Relaxed structures from a DFT study of Ni on Nb's site in Nb2O5 (C2/c)

They can include metastable forms and reference structures, such as a clean host or a free molecule. Learned potentials proposed many of the starting structures, and made any amorphous part.

A periodic cell (Nb19NiO50, charge +2, atomic moments summing to 0.8 μB), relaxed in r2SCAN with forces of up to 0.61 eV/Å left:
70
Lattice="6.3972 -7.3394 0.0298 -7.8231 -2.4465 5.3619 -4.9713 -7.3394 -5.4214" pbc="T T T"
O 1.462 -13.981 -4.395
Nb -0.97 -13.349 -4.106
Nb -3.614 -10.866 -4.052
Ni -3.266 -6.225 -3.625
O -1.695 -15.018 -3.425
O -1.731 -10.129 -3.368
O -4.279 -9.386 -2.937
O 2.263 -12.131 -2.847
O -0.694 -12.52 -2.519
O -7.101 -10.054 -2.528
O -0.63 -7.624 -2.44
O -3.227 -11.796 -2.086
O 3.156 -9.451 -2.05
O -3.141 -6.977 -1.98
Nb -4.141 -13.281 -1.434
Nb 2.216 -11.038 -1.355
Nb -1.357 -10.899 -1.355
O 0.431 -10.272 -1.356
Nb -7.807 -8.536 -1.398
O -6.02 -7.748 -1.435
Nb 2.171 -6.114 -1.416
O -6.002 -12.81 -1.301
Nb -4.279 -8.525 -1.287
Nb -1.329 -6.076 -1.27
O 0.415 -5.312 -1.335
O -2.612 -14.405 -0.678
O -8.863 -11.836 -0.721
O -2.413 -9.405 -0.71
O 3.962 -6.964 -0.692
O -2.406 -4.525 -0.673
O -4.943 -10.104 -0.266
O 1.447 -7.593 -0.186
O -4.963 -5.177 -0.196
O 1.412 -2.672 -0.217
O -1.511 -12.002 0.117
O -7.767 -9.471 0.148
O -5.681 -15.622 0.199
O -7.852 -14.373 0.163
O -1.409 -2.132 0.18
O -1.395 -7.052 0.252
O -4.038 -12.72 0.643
O -3.929 -2.807 0.637
O -10.306 -10.071 0.741
O -3.935 -7.694 0.659
O 2.384 -5.212 0.744
O -6.775 -11.761 1.276
Nb -5.006 -11.113 1.298
Nb -8.59 -10.968 1.348
O -0.345 -9.341 1.314
Nb 1.421 -8.603 1.337
O -6.765 -6.882 1.281
Nb -8.559 -6.186 1.279
Nb -4.984 -6.143 1.344
Nb -2.154 -3.695 1.342
Nb -2.145 -8.621 1.382
O -0.35 -4.399 1.382
O -3.182 -10.169 1.958
O -9.525 -7.785 2.01
O -3.153 -5.239 2.015
O -5.695 -9.514 2.411
O -5.681 -4.595 2.486
O 0.718 -7.102 2.57
O -8.562 -5.201 2.811
O -2.152 -7.631 2.907
O -4.638 -2.065 3.347
O -4.657 -6.976 3.366
Nb -2.866 -10.988 4
O -1.084 -10.262 3.968
Nb -2.864 -6.038 4.039
Nb -5.669 -3.582 4.005

A periodic cell (Nb19NiO50, charge +2, atomic moments summing to 2.7 μB), relaxed in r2SCAN with forces of up to 0.85 eV/Å left:
70
Lattice="6.3972 -7.3394 0.0298 -7.8231 -2.4465 5.3619 -4.9713 -7.3394 -5.4214" pbc="T T T"
O 1.191 -14.049 -4.385
Nb -0.948 -13.362 -4.109
Nb -3.608 -10.891 -4.071
Ni -3.341 -6.279 -3.619
O -1.698 -15.016 -3.396
O -1.735 -10.098 -3.396
O -4.267 -9.39 -2.943
O 2.238 -12.129 -2.842
O -0.711 -12.498 -2.536
O -7.11 -10.05 -2.516
O -0.62 -7.625 -2.462
O -3.226 -11.784 -2.101
O 3.188 -9.453 -2.042
O -3.136 -6.991 -1.936
Nb -4.132 -13.274 -1.432
Nb 2.221 -11.042 -1.376
O 0.434 -10.265 -1.364
Nb -7.817 -8.528 -1.395
O -6.033 -7.777 -1.394
Nb 2.179 -6.105 -1.429
O -5.992 -12.813 -1.289
Nb -1.349 -10.91 -1.337
Nb -4.253 -8.527 -1.305
Nb -1.323 -6.058 -1.3
O 0.427 -5.3 -1.317
O -2.596 -14.394 -0.682
O -8.863 -11.819 -0.724
O -2.424 -9.414 -0.703
O 3.942 -6.96 -0.714
O -2.394 -4.514 -0.674
O -4.949 -10.114 -0.263
O 1.446 -7.584 -0.187
O -4.941 -5.185 -0.216
O 1.419 -2.618 -0.2
O -1.476 -11.997 0.113
O -7.897 -14.333 0.155
O -7.904 -9.494 0.166
O -1.39 -7.047 0.233
O -1.399 -2.115 0.196
O -5.816 -15.699 0.284
O -3.997 -12.707 0.642
O -3.927 -7.714 0.662
O 2.388 -5.204 0.721
O -3.925 -2.792 0.65
O -10.363 -10.052 0.778
O -6.705 -11.814 1.313
Nb -4.916 -11.087 1.307
O -0.336 -9.342 1.309
Nb 1.425 -8.592 1.329
O -6.742 -6.895 1.274
Nb -8.551 -6.213 1.323
Nb -4.972 -6.17 1.312
Nb -2.166 -3.681 1.341
Nb -8.448 -11.053 1.367
Nb -2.118 -8.592 1.367
O -0.354 -4.388 1.377
O -3.166 -10.157 1.954
O -9.467 -7.735 2.036
O -3.153 -5.23 2.005
O -5.702 -9.519 2.402
O -5.697 -4.599 2.424
O 0.726 -7.089 2.57
O -8.524 -5.167 2.822
O -2.143 -7.618 2.901
O -4.654 -6.965 3.348
O -4.655 -2.066 3.351
Nb -5.67 -3.614 3.935
Nb -2.847 -10.982 4.014
O -1.067 -10.243 3.96
Nb -2.861 -6.028 4.026

A periodic cell (Nb19NiO50, charge +5), relaxed in r2SCAN with forces of up to 0.72 eV/Å left:
70
Lattice="6.3972 -7.3394 0.0298 -7.8231 -2.4465 5.3619 -4.9713 -7.3394 -5.4214" pbc="T T T"
Nb -0.929 -13.384 -4.076
Nb -3.571 -10.887 -4.052
Ni -3.042 -6.212 -3.966
O 1.387 -13.575 -3.846
O 1.984 -12.464 -3.403
O -1.759 -10.155 -3.367
O -1.719 -15.02 -3.331
O -4.328 -9.44 -2.939
O -0.75 -12.487 -2.516
O -7.043 -10.172 -2.528
O -0.644 -7.639 -2.476
O -3.168 -6.956 -2.163
O -3.27 -11.822 -2.023
O 3.156 -9.516 -2.043
Nb -7.725 -8.75 -1.506
O -6.13 -12.65 -1.38
Nb -1.417 -10.914 -1.359
O 0.387 -10.261 -1.421
Nb -4.261 -8.442 -1.381
O -6.058 -7.76 -1.438
Nb 2.107 -6.1 -1.364
O 0.357 -5.321 -1.351
Nb -4.361 -13.184 -1.323
Nb -1.385 -6.121 -1.334
Nb 2.171 -10.783 -0.992
O -8.916 -11.891 -0.717
O -2.474 -9.414 -0.722
O -2.475 -4.549 -0.678
O 3.942 -6.981 -0.642
O -2.851 -14.651 -0.511
O -4.19 -15.166 -0.259
O -4.999 -5.214 -0.343
O -4.974 -10.048 -0.243
O 1.388 -2.683 -0.211
O 1.43 -7.581 -0.138
O -7.821 -14.415 0.12
O -1.509 -12.026 0.119
O -7.811 -9.551 0.158
O -1.426 -7.082 0.206
O -1.471 -2.192 0.21
O -3.954 -7.682 0.614
O -4.006 -12.645 0.653
O -10.223 -10.143 0.666
O 2.426 -5.209 0.735
O -4.008 -2.768 0.687
O -6.793 -6.888 1.24
Nb -5.017 -6.136 1.249
O -6.715 -11.841 1.293
Nb -4.983 -11.006 1.327
O -0.379 -9.346 1.35
Nb -2.039 -3.837 1.279
Nb -8.461 -11.079 1.356
Nb -2.168 -8.615 1.357
Nb -8.528 -6.081 1.356
O -0.306 -4.519 1.372
Nb 1.299 -8.422 1.489
O -3.205 -5.245 1.942
O -3.184 -10.169 2.028
O -9.521 -7.698 2.042
O -5.736 -4.623 2.438
O -5.732 -9.532 2.468
O 0.645 -7.017 2.609
O -2.147 -7.609 2.872
O -8.494 -5.16 2.902
O -4.695 -6.995 3.324
O -4.622 -2.133 3.29
Nb -2.967 -6.106 3.999
Nb -5.697 -3.626 3.962
Nb -2.842 -10.947 4.071
O -1.082 -10.201 4.15

A periodic cell (Nb19NiO50, charge +4, atomic moments summing to 0.9 μB), relaxed in r2SCAN with forces of up to 0.35 eV/Å left:
70
Lattice="6.3972 -7.3394 0.0298 -7.8231 -2.4465 5.3619 -4.9713 -7.3394 -5.4214" pbc="T T T"
Nb -3.401 -11.045 -4.16
O -5.182 -6.973 -4.076
Nb -0.581 -13.677 -3.99
Ni -3.505 -6.297 -3.756
O -1.701 -10.162 -3.402
O -1.73 -15.098 -3.341
O 1.943 -12.095 -3.289
O -4.213 -9.516 -2.973
O -0.701 -12.566 -2.537
O -7.082 -10.099 -2.528
O -0.708 -7.631 -2.483
O -3.192 -11.832 -2.109
O 3.174 -9.481 -2.029
O -3.295 -6.931 -1.997
Nb -4.148 -13.229 -1.369
O 0.443 -10.296 -1.423
Nb -7.837 -8.561 -1.39
Nb -4.244 -8.584 -1.427
O -6.072 -7.862 -1.368
Nb -1.39 -6.08 -1.372
O -6.043 -12.771 -1.336
Nb -1.348 -10.992 -1.349
Nb 2.193 -6.063 -1.32
O 0.394 -5.348 -1.332
Nb 2.23 -10.817 -1.017
O -2.655 -14.419 -0.694
O -8.834 -11.92 -0.733
O -2.44 -9.464 -0.742
O -2.43 -4.516 -0.689
O 4.043 -6.958 -0.65
O -4.973 -10.11 -0.253
O -4.969 -5.233 -0.328
O 1.444 -2.673 -0.23
O 1.482 -7.557 -0.118
O -1.491 -12.047 0.127
O -7.987 -9.53 0.172
O -1.439 -7.057 0.169
O -1.401 -2.146 0.164
O -7.408 -14.408 0.321
O -4.007 -12.658 0.635
O -3.95 -7.728 0.647
O 2.679 -5.187 0.646
O -10.421 -10.077 0.676
O -3.971 -2.778 0.683
O -6.104 -14.148 0.772
O -6.822 -6.947 1.225
Nb -5.065 -6.23 1.207
O -6.722 -11.753 1.344
Nb -8.477 -11.07 1.35
Nb -4.951 -11.001 1.336
O -0.363 -9.355 1.262
Nb -2.148 -8.597 1.306
Nb -8.635 -6.246 1.311
Nb -1.934 -3.642 1.301
O -0.239 -4.464 1.382
Nb 1.321 -8.47 1.455
O -3.098 -5.228 1.944
O -3.144 -10.179 1.986
O -9.705 -7.779 1.965
O -5.661 -4.664 2.379
O -5.648 -9.51 2.506
O 0.625 -7.08 2.618
O -8.555 -5.225 2.817
O -2.126 -7.659 2.884
O -4.618 -6.972 3.321
O -4.663 -2.13 3.324
Nb -2.867 -5.941 3.713
Nb -5.666 -3.68 3.905
Nb -2.793 -10.94 3.968
O -1.036 -10.243 3.955

A periodic cell (Nb19NiO50, charge -5), relaxed in r2SCAN with forces of up to 0.16 eV/Å left:
70
Lattice="6.3972 -7.3394 0.0298 -7.8231 -2.4465 5.3619 -4.9713 -7.3394 -5.4214" pbc="T T T"
Nb -0.535 -13.544 -4.093
Nb -3.556 -11.13 -3.993
O -5.275 -6.897 -4.033
Ni -3.466 -6.119 -3.905
O -1.71 -15.057 -3.41
O -1.735 -10.148 -3.416
O 2.138 -11.865 -2.971
O -4.26 -9.524 -2.901
O -7.079 -10.063 -2.559
O -0.671 -12.535 -2.508
O -0.712 -7.597 -2.526
O -3.23 -11.88 -2.053
O 3.152 -9.414 -1.999
O -3.259 -6.971 -1.982
O -6.042 -12.621 -1.377
Nb -1.467 -11.077 -1.394
Nb 2.093 -11.029 -1.397
O 0.32 -10.268 -1.385
Nb -7.806 -8.513 -1.425
Nb -4.226 -8.504 -1.375
O -6.043 -7.79 -1.36
Nb -1.442 -6.052 -1.43
Nb 2.144 -6.053 -1.287
O 0.367 -5.334 -1.338
Nb -4.364 -13.629 -1.209
O -8.828 -11.887 -0.779
O -2.41 -14.305 -0.696
O -2.456 -9.445 -0.708
O 3.986 -6.961 -0.676
O -2.445 -4.502 -0.72
O -4.99 -15.013 -0.251
O -4.983 -10.035 -0.174
O 1.444 -7.625 -0.186
O -4.964 -5.172 -0.207
O 1.437 -2.739 -0.126
O -7.793 -14.39 0.137
O -7.804 -9.491 0.12
O -1.425 -7.052 0.132
O -1.402 -11.946 0.209
O -1.424 -2.158 0.167
O -10.334 -10.142 0.614
O -3.959 -12.595 0.68
O -3.953 -7.67 0.698
O 2.457 -5.258 0.676
O -3.952 -2.791 0.687
O -6.795 -11.72 1.287
Nb -8.665 -11.004 1.264
Nb -5.033 -11.047 1.349
O -0.362 -9.308 1.324
Nb -2.152 -8.592 1.277
O -6.766 -6.889 1.326
Nb -8.585 -6.196 1.306
O -0.392 -4.442 1.314
Nb -2.17 -3.692 1.301
Nb 1.437 -8.568 1.396
Nb -5.015 -6.109 1.39
O -3.158 -10.128 1.983
O -9.54 -7.711 1.975
O -3.153 -5.24 1.988
O -5.68 -9.507 2.521
O 0.723 -7.059 2.496
O -5.676 -4.633 2.548
O -2.12 -7.593 2.834
O -8.544 -5.182 2.849
O -4.638 -6.985 3.37
O -4.647 -2.097 3.364
Nb -2.873 -10.986 3.987
O -1.093 -10.259 4.004
Nb -2.811 -6.068 4.01
Nb -5.7 -3.602 4.162

A periodic cell (Nb19NiO50, charge -5, atomic moments summing to 2 μB), relaxed in r2SCAN with forces of up to 0.19 eV/Å left:
70
Lattice="6.3972 -7.3394 0.0298 -7.8231 -2.4465 5.3619 -4.9713 -7.3394 -5.4214" pbc="T T T"
Nb -0.556 -13.556 -4.089
O -5.289 -6.9 -4.067
Nb -3.548 -11.122 -4.026
Ni -3.479 -6.137 -3.914
O -1.703 -15.053 -3.406
O -1.742 -10.151 -3.408
O 2.123 -11.916 -2.915
O -4.271 -9.518 -2.895
O -7.081 -10.061 -2.55
O -0.675 -12.53 -2.524
O -0.715 -7.604 -2.502
O -3.235 -11.879 -2.045
O 3.155 -9.413 -2.012
O -3.241 -6.969 -1.999
O -6.043 -12.642 -1.385
Nb -1.485 -11.069 -1.398
Nb 2.095 -10.994 -1.39
O 0.306 -10.272 -1.373
Nb -7.803 -8.517 -1.407
Nb -4.227 -8.503 -1.38
O -6.035 -7.782 -1.374
Nb -1.455 -6.051 -1.388
Nb 2.144 -6.06 -1.308
O 0.359 -5.362 -1.342
Nb -4.358 -13.623 -1.229
O -2.407 -14.295 -0.699
O -8.834 -11.884 -0.746
O -2.448 -9.426 -0.711
O 3.979 -6.959 -0.665
O -2.488 -4.51 -0.706
O -4.967 -15.005 -0.244
O -4.974 -10.039 -0.189
O 1.455 -7.631 -0.195
O -4.991 -5.16 -0.203
O 1.418 -2.727 -0.145
O -7.795 -14.389 0.138
O -7.791 -9.491 0.142
O -1.428 -11.947 0.204
O -1.426 -7.037 0.164
O -1.435 -2.158 0.162
O -10.303 -10.175 0.6
O -3.96 -12.599 0.668
O -3.94 -7.673 0.68
O 2.46 -5.263 0.677
O -3.965 -2.803 0.689
O -6.788 -11.736 1.29
Nb -5.02 -11.054 1.333
Nb -8.64 -10.998 1.298
O -0.363 -9.294 1.317
Nb -2.165 -8.596 1.293
O -6.76 -6.886 1.344
Nb -8.556 -6.202 1.31
O -0.379 -4.443 1.313
Nb -2.16 -3.686 1.306
Nb 1.43 -8.576 1.386
Nb -4.989 -6.101 1.378
O -3.185 -10.138 1.995
O -9.531 -7.697 1.974
O -3.148 -5.241 1.994
O -5.684 -9.506 2.498
O 0.729 -7.052 2.49
O -5.667 -4.631 2.548
O -2.118 -7.599 2.845
O -8.53 -5.178 2.85
O -4.622 -6.988 3.361
O -4.639 -2.079 3.355
Nb -2.87 -10.983 3.984
O -1.084 -10.246 3.991
Nb -2.834 -6.064 4.015
Nb -5.702 -3.585 4.133

A periodic cell (Nb19NiO50, charge +5), relaxed in r2SCAN with forces of up to 0.59 eV/Å left:
70
Lattice="6.3972 -7.3394 0.0298 -7.8231 -2.4465 5.3619 -4.9713 -7.3394 -5.4214" pbc="T T T"
Nb -3.415 -11.069 -4.155
O -5.136 -6.981 -4.06
Nb -0.593 -13.688 -3.99
Ni -3.432 -6.332 -3.767
O -1.727 -15.094 -3.354
O -1.714 -10.173 -3.39
O 1.935 -12.15 -3.299
O -4.226 -9.539 -2.968
O -0.706 -12.571 -2.54
O -7.076 -10.095 -2.525
O -0.717 -7.622 -2.472
O -3.194 -11.845 -2.103
O 3.167 -9.483 -2.038
O -3.301 -6.907 -2.042
Nb -4.155 -13.235 -1.363
Nb -1.347 -10.994 -1.351
O 0.438 -10.296 -1.434
Nb -7.841 -8.555 -1.398
Nb -4.27 -8.607 -1.422
O -6.073 -7.842 -1.392
Nb -1.36 -6.058 -1.362
O -6.046 -12.772 -1.33
Nb 2.205 -6.066 -1.322
O 0.414 -5.331 -1.327
Nb 2.223 -10.808 -1.006
O -2.454 -9.463 -0.752
O -2.656 -14.425 -0.689
O -8.842 -11.926 -0.716
O -2.435 -4.511 -0.695
O 4.063 -6.949 -0.642
O -4.983 -10.105 -0.255
O -4.981 -5.218 -0.323
O 1.427 -2.705 -0.227
O 1.499 -7.553 -0.113
O -1.493 -12.046 0.131
O -7.924 -9.522 0.174
O -1.441 -7.056 0.158
O -1.406 -2.141 0.159
O -7.393 -14.417 0.329
O -4.015 -12.66 0.639
O -3.949 -7.702 0.612
O -10.342 -10.048 0.65
O 2.705 -5.194 0.65
O -3.973 -2.774 0.689
O -6.1 -14.173 0.776
O -0.381 -9.353 1.248
O -6.82 -6.941 1.221
Nb -5.071 -6.205 1.217
O -6.756 -11.747 1.327
Nb -4.985 -11.015 1.34
Nb -2.169 -8.59 1.306
Nb -8.629 -6.231 1.301
Nb -1.934 -3.632 1.297
Nb -8.531 -11.049 1.354
O -0.251 -4.479 1.38
Nb 1.297 -8.48 1.458
O -3.103 -5.216 1.944
O -3.161 -10.172 1.985
O -9.695 -7.782 1.975
O -5.66 -4.661 2.425
O -5.653 -9.515 2.505
O 0.62 -7.094 2.625
O -8.553 -5.223 2.815
O -2.132 -7.654 2.883
O -4.611 -6.978 3.317
O -4.649 -2.13 3.317
Nb -2.868 -5.929 3.702
Nb -2.786 -10.941 3.95
O -1.036 -10.231 3.973
Nb -5.665 -3.672 3.957

A periodic cell (Nb19NiO50, charge +5), relaxed in r2SCAN with forces of up to 0.85 eV/Å left:
70
Lattice="6.3972 -7.3394 0.0298 -7.8231 -2.4465 5.3619 -4.9713 -7.3394 -5.4214" pbc="T T T"
Nb -3.504 -11.046 -4.129
Nb -0.728 -13.645 -4.008
O -5.304 -6.974 -3.793
Ni -3.84 -6.01 -3.599
O -1.724 -10.117 -3.388
O -1.738 -15.076 -3.316
O -4.256 -9.546 -2.949
O 1.911 -11.938 -2.745
O -0.697 -12.442 -2.602
O -7.089 -10.094 -2.542
O -0.718 -7.621 -2.522
O -3.224 -11.88 -2.12
O 3.192 -9.42 -1.965
O -3.332 -6.9 -2.022
Nb -1.343 -10.859 -1.455
Nb -4.197 -13.3 -1.414
O -6.072 -12.734 -1.377
Nb -7.858 -8.581 -1.362
Nb -4.286 -8.559 -1.432
O 0.37 -5.364 -1.373
O 0.374 -10.145 -1.285
O -6.093 -7.87 -1.312
Nb -1.406 -6.129 -1.335
Nb 2.149 -6.078 -1.342
Nb 2.184 -10.904 -1.216
O -2.465 -9.419 -0.763
O -2.6 -14.403 -0.695
O -8.861 -11.91 -0.689
O -2.425 -4.537 -0.745
O 4.054 -6.936 -0.65
O -4.961 -10.126 -0.239
O -5.003 -5.19 -0.195
O 1.454 -2.584 -0.151
O 1.501 -7.554 -0.1
O -7.074 -14.673 0.121
O -1.447 -11.93 0.13
O -5.783 -14.879 0.2
O -7.868 -9.612 0.167
O -1.396 -7.069 0.201
O -1.356 -2.103 0.202
O -4.035 -12.702 0.628
O -3.936 -7.744 0.623
O 2.679 -5.142 0.624
O -3.923 -2.811 0.694
O -10.158 -9.071 0.91
Nb -8.516 -6.011 1.137
O -6.862 -7.002 1.214
Nb -5.082 -6.295 1.231
Nb -8.356 -11.12 1.34
Nb -4.912 -11.023 1.331
O -0.378 -9.379 1.305
Nb -2.149 -8.61 1.318
O -0.3 -4.461 1.296
Nb -2.032 -3.595 1.267
O -6.685 -11.897 1.406
Nb 1.359 -8.611 1.391
O -9.802 -7.97 1.731
O -3.142 -10.196 1.967
O -3.145 -5.233 1.952
O -5.78 -4.703 2.361
O -5.674 -9.538 2.489
O 0.663 -7.163 2.618
O -8.607 -5.26 2.8
O -2.153 -7.647 2.874
O -4.644 -6.978 3.324
O -4.653 -2.174 3.349
Nb -2.881 -5.921 3.685
Nb -5.693 -3.733 3.852
Nb -2.811 -10.959 3.99
O -1.036 -10.241 4.002

A periodic cell (Nb19NiO50, charge +4, atomic moments summing to 0.8 μB), relaxed in r2SCAN with forces of up to 0.45 eV/Å left:
70
Lattice="6.3972 -7.3394 0.0298 -7.8231 -2.4465 5.3619 -4.9713 -7.3394 -5.4214" pbc="T T T"
Nb -0.993 -13.374 -4.07
Nb -3.571 -10.849 -4.047
Ni -3.001 -6.231 -3.97
O 1.39 -13.571 -3.91
O 1.944 -12.477 -3.469
O -1.747 -10.173 -3.381
O -1.725 -15.025 -3.341
O -4.324 -9.423 -2.937
O -0.748 -12.511 -2.501
O -7.032 -10.177 -2.525
O -0.659 -7.64 -2.48
O -3.179 -6.944 -2.17
O -3.269 -11.818 -2.019
O 3.151 -9.516 -2.043
Nb -7.723 -8.754 -1.49
O -6.124 -12.676 -1.368
Nb -1.419 -10.909 -1.366
O 0.394 -10.272 -1.424
Nb -4.259 -8.433 -1.362
O -6.048 -7.763 -1.449
Nb 2.103 -6.108 -1.372
O 0.352 -5.336 -1.351
Nb -4.35 -13.187 -1.313
Nb -1.394 -6.124 -1.334
Nb 2.178 -10.77 -0.971
O -8.9 -11.889 -0.735
O -2.445 -9.399 -0.733
O -2.475 -4.541 -0.678
O 3.936 -6.983 -0.645
O -2.834 -14.64 -0.511
O -4.943 -10.059 -0.251
O -4.988 -5.206 -0.335
O -4.169 -15.174 -0.246
O 1.386 -2.711 -0.231
O 1.427 -7.596 -0.14
O -7.859 -14.419 0.127
O -1.512 -12.019 0.118
O -7.757 -9.536 0.15
O -1.434 -7.066 0.213
O -1.476 -2.192 0.205
O -3.964 -7.683 0.625
O -4.013 -12.655 0.655
O -10.246 -10.206 0.659
O 2.379 -5.218 0.74
O -4.009 -2.766 0.707
O -6.729 -11.827 1.275
Nb -8.495 -11.047 1.328
Nb -4.997 -11.015 1.31
O -6.788 -6.869 1.251
Nb -5.014 -6.117 1.264
Nb -2.029 -3.837 1.288
O -0.382 -9.34 1.353
Nb -2.181 -8.615 1.359
Nb -8.529 -6.075 1.361
O -0.298 -4.508 1.384
Nb 1.293 -8.421 1.495
O -3.19 -5.253 1.945
O -3.18 -10.175 2.024
O -9.508 -7.692 2.049
O -5.732 -9.533 2.46
O -5.712 -4.605 2.456
O 0.647 -7.016 2.612
O -2.149 -7.624 2.878
O -8.493 -5.159 2.907
O -4.702 -6.998 3.332
O -4.611 -2.124 3.292
Nb -2.973 -6.114 4.013
Nb -5.683 -3.605 3.995
Nb -2.843 -10.94 4.067
O -1.081 -10.202 4.16

A periodic cell (Nb19NiO50, charge +4, atomic moments summing to 2.7 μB), relaxed in r2SCAN with forces of up to 0.66 eV/Å left:
70
Lattice="6.3972 -7.3394 0.0298 -7.8231 -2.4465 5.3619 -4.9713 -7.3394 -5.4214" pbc="T T T"
Nb -0.994 -13.376 -4.069
Nb -3.577 -10.858 -4.044
Ni -3.044 -6.256 -4.029
O 1.317 -13.626 -3.907
O 1.924 -12.531 -3.495
O -1.752 -10.154 -3.389
O -1.722 -15.031 -3.327
O -4.327 -9.418 -2.949
O -0.76 -12.504 -2.505
O -7.057 -10.165 -2.515
O -0.659 -7.647 -2.493
O -3.193 -6.98 -2.116
O -3.262 -11.81 -2.017
O 3.171 -9.51 -2.02
Nb -7.735 -8.738 -1.48
O -6.135 -12.667 -1.363
O 0.391 -10.28 -1.429
Nb -4.241 -8.438 -1.366
O -6.064 -7.782 -1.418
Nb -1.408 -6.112 -1.359
Nb 2.103 -6.11 -1.374
Nb -4.363 -13.191 -1.322
Nb -1.429 -10.936 -1.334
O 0.356 -5.345 -1.334
Nb 2.174 -10.766 -0.973
O -8.908 -11.871 -0.728
O -2.46 -9.413 -0.715
O -2.47 -4.532 -0.666
O 3.947 -6.972 -0.64
O -2.814 -14.617 -0.535
O -4.977 -5.22 -0.354
O -4.187 -15.101 -0.332
O -4.966 -10.074 -0.245
O 1.442 -7.611 -0.155
O 1.401 -2.678 -0.214
O -7.874 -14.393 0.137
O -1.491 -12.025 0.131
O -7.84 -9.577 0.168
O -1.445 -7.064 0.198
O -1.468 -2.178 0.23
O -10.188 -10.126 0.627
O -3.97 -7.707 0.638
O -3.985 -12.638 0.653
O 2.375 -5.215 0.737
O -4.01 -2.768 0.709
Nb -5.013 -6.146 1.235
O -6.672 -11.869 1.322
Nb -4.929 -11.001 1.321
O -6.786 -6.886 1.25
Nb -2.043 -3.831 1.295
Nb -8.402 -11.13 1.367
O -0.376 -9.338 1.354
Nb -2.162 -8.596 1.355
Nb -8.537 -6.108 1.405
O -0.309 -4.5 1.391
Nb 1.294 -8.406 1.493
O -3.202 -5.25 1.942
O -3.167 -10.161 2.033
O -9.508 -7.647 2.079
O -5.731 -4.613 2.402
O -5.733 -9.536 2.458
O 0.653 -6.967 2.557
O -2.144 -7.612 2.883
O -8.473 -5.128 2.922
O -4.707 -6.99 3.33
O -4.63 -2.124 3.283
Nb -5.684 -3.636 3.929
Nb -2.983 -6.113 4.008
Nb -2.828 -10.94 4.088
O -1.059 -10.199 4.172

A periodic cell (Nb19NiO50, atomic moments summing to 0.8 μB), relaxed in r2SCAN with forces of up to 0.21 eV/Å left:
70
Lattice="6.3972 -7.3394 0.0298 -7.8231 -2.4465 5.3619 -4.9713 -7.3394 -5.4214" pbc="T T T"
Nb -0.523 -13.539 -4.05
Nb -3.515 -11.071 -4.088
O -5.142 -6.796 -4.046
Ni -3.415 -6.096 -3.83
O -1.684 -15.031 -3.413
O -1.756 -10.129 -3.378
O 2.215 -11.995 -2.924
O -4.277 -9.522 -2.889
O -7.091 -10.066 -2.55
O -0.687 -12.488 -2.539
O -0.685 -7.594 -2.495
O -3.226 -6.921 -2.108
O -3.243 -11.885 -2.025
O 3.157 -9.421 -2.011
Nb -1.4 -10.967 -1.383
Nb 2.163 -10.993 -1.378
O 0.378 -10.254 -1.365
Nb -7.792 -8.533 -1.407
Nb -4.234 -8.502 -1.401
O -6.029 -7.769 -1.398
Nb -1.401 -6.052 -1.362
O 0.374 -5.316 -1.355
Nb -4.219 -13.397 -1.344
O -6.025 -12.742 -1.314
Nb 2.165 -6.049 -1.309
O -2.513 -14.364 -0.675
O -8.861 -11.848 -0.714
O -2.444 -9.408 -0.729
O -2.44 -4.513 -0.71
O 3.982 -6.958 -0.646
O -4.975 -10.029 -0.216
O 1.434 -7.583 -0.165
O -4.972 -5.155 -0.21
O 1.426 -2.687 -0.159
O -4.917 -15.119 -0.078
O -7.791 -9.485 0.139
O -7.79 -14.396 0.151
O -1.45 -11.97 0.156
O -1.445 -7.045 0.154
O -1.416 -2.146 0.177
O -3.94 -2.801 0.627
O -3.969 -12.588 0.685
O -10.362 -10.07 0.672
O -3.946 -7.66 0.66
O 2.487 -5.233 0.698
O -6.798 -11.715 1.3
Nb -8.628 -10.976 1.31
Nb -5.023 -11.026 1.311
O -0.343 -9.285 1.326
Nb -2.149 -8.6 1.345
O -6.764 -6.859 1.308
Nb -8.56 -6.153 1.302
Nb -4.98 -6.125 1.338
O -0.355 -4.436 1.334
Nb -2.131 -3.711 1.326
Nb 1.458 -8.587 1.357
O -9.585 -7.73 1.942
O -3.168 -10.135 1.98
O -3.159 -5.23 2.001
O -5.661 -9.497 2.52
O -5.681 -4.596 2.536
O 0.716 -7.089 2.57
O -8.543 -5.186 2.845
O -2.139 -7.585 2.86
O -4.647 -6.961 3.371
O -4.638 -2.077 3.35
Nb -2.875 -10.97 4.02
O -1.102 -10.219 3.986
Nb -2.874 -6.047 4.053
Nb -5.716 -3.555 4.058
